1. H2P2ZrO6 (P-3m1): r2SCANh calculated smallest direct gap 5.899 eV
2. barium cyanamide (R$\bar{3}$m), under biaxial strain of -0.5% in the (0001) plane: DFT-HSE06 volume 20 Å³/atom
3. In$_{2}$BNAs$_{2}$ (Cm): PET-OMat-S (machine-learned potential) bulk modulus 78 GPa
4. Cs$_{2}$PbCl$_{2}$At$_{2}$ (I4/mmm), under uniaxial strain of +1% in the [110] direction: DFT (LDA) volume 41 Å³/atom
5. FrCsAg2Te2 (P-3m1): r2SCANh volume 38 Å³/atom
6. ramsdellite TiO2 (Pnma), at 5 GPa: DFT-HSE06 lattice constant a 9.215 Å, lattice constant b 2.933 Å, lattice constant c 4.779 Å, density 4.107 g/cm³, mean distance to the nearest neighbour 1.864 Å, shortest distance from Ti to its first shell of neighbours 1.852 Å; vs experimental value: TiO2 (Pnma): a = 9.459, b = 2.958, c = 4.902 Å (diffraction, on the paper's own axes); TiO2 (TiO2-R (ramsdellite), Pnma) at ambient pressure: density 3.87 g/cm³
7. antiperovskite tetramanganese nitride (Pm$\bar{3}$m), under uniaxial strain of +1% in the [001] direction: DFT-PBEsol (remark: doubtful) lowest optical phonon at the zone centre (negative if imaginary) 102.9 cm⁻¹
8. gallium(III) sulfide (Imm2), under biaxial strain of -0.5% in the (001) plane: DFT-HSE06 calculated band gap 2.6 eV; vs experimental value: unstrained Ga2S3 (Cc): band gap 3.2 eV
9. Sr$_{3}$Sc$_{2}$Ag$_{2}$O$_{5}$Se$_{2}$ (I4/mmm): r2SCAN+D3(BJ) mean electron effective mass 0.41 m_e
10. Cs$_{2}$Rb$_{2}$Br$_{3}$I (Cmmm): PET-OMAD-S (machine-learned potential) transverse speed of sound in a polycrystal 1.208 km/s, elastic Debye temperature 112.6 K
11. La$_{3}$Au$_{3}$BiSbPH$_{3}$ (R3): DFT-PBEsol elastic constant C33 100.0 GPa, elastic constant C44 48.61 GPa, highest zone-centre vibration of the computed cell 1276 cm⁻¹, energy of mixing from La3Au3Bi2SbH3 and La3Au3SbP2H3 in the R3 structure -2.401 meV/atom, Poisson's ratio (Hill average) 0.276, longitudinal speed of sound in a polycrystal 3.740 km/s
12. NbFeIr$_{6}$ (P$\bar{6}$m2): DFT-r2SCAN (remark: not the ground state) calculated band gap 0.0 eV
13. YC2 (Fmmm): HISS+SOC density of states within about 0.4 eV of the Fermi level 0.219 states/eV per atom
14. MoNb$_{2}$Si$_{2}$ (P4/mbm): DFT-PBEsol (remark: without LO-TO splitting) highest zone-center phonon frequency 470 cm-1
15. zirconium monotelluride (P$\bar{6}$m2), under uniaxial strain of -1.5% in the [11$\bar{2}$0] direction: CHGNet 0.3.0 (machine-learned potential) (remark: doubtful: it relaxed to a cell whose proportions differ from the given one's by over 8%) lowest optical phonon at the zone centre (negative if imaginary) 114.7 cm⁻¹
16. SrYZn2Ga2 (P-3m1): DFT-PBEsol resistivity times mean free path, ρλ (in the basal plane) 17.39 10⁻¹⁶ Ω m², resistivity times mean free path, ρλ (along c) 25.54 10⁻¹⁶ Ω m², Poisson's ratio (Hill average) 0.205, longitudinal speed of sound in a polycrystal 4.457 km/s, transverse speed of sound in a polycrystal 2.715 km/s, elastic Debye temperature 320.2 K
17. CaSnS2 (P4/mmm), -3% biaxial strain in the (001) plane: DFT-r2SCAN energy relative to the unstrained cell 22.84 meV/atom, mean in-plane stress, positive in tension -5.533 GPa
18. wurtzite MgS (P63mc): DFT-PBEsol highest zone-centre vibration of the computed cell 348.4 cm⁻¹
19. LaRu$_{2}$Ga$_{2}$C (P4/mmm): DFT-PBEsol lowest optical phonon at the zone centre (negative if imaginary) 117.8 cm⁻¹
20. SrPb5Te6 (C2/m): HISS+SOC calculated band gap 0.7 eV
21. SrLa (P-3m1): DFT-HSE06 (remark: doubtful) mean Fermi velocity 2.584 10⁵ m/s
22. HfNb$_{3}$Sn$_{2}$ (Amm2): LAK calculated band gap 0.0 eV
23. SrCaAg$_{2}$Au$_{2}$Si$_{4}$ (C222), at the lattice parameters of SrCaAg$_{2}$Cu$_{2}$Si$_{4}$: DFT-HSE06 calculated band gap 0.0 eV
24. Zr$_{5}$Ga (Cmmm): PET-OMat-S (machine-learned potential) lowest optical phonon at the zone centre (negative if imaginary) 96.42 cm⁻¹